- TaCuS$_3$ [#62], point defect Nb$_{\mathrm{Ta}}$, 1 out of 8: PBEsol calculated maximum bandgap in the neighbourhood of the Fermi energy 0.301 eV, calculated ε(lowest unoccupied) − ε(highest occupied) 0.301 eV [measured: undoped TaCuS3 (Pnma): band gap 1.24 eV (photoluminescence)]
- normal spinel TiMg$_2$O$_4$, point defect Cl$_{\mathrm{O}}$, 12.5% Cl-doped: HSEsol calculated maximum bandgap in the neighbourhood of the Fermi energy 2.855 eV, calculated ε(lowest unoccupied) − ε(highest occupied) 2.076 eV, total magnetic moment per cell 1 μB, max. atomic spin moment m$_s$ 0.564 μB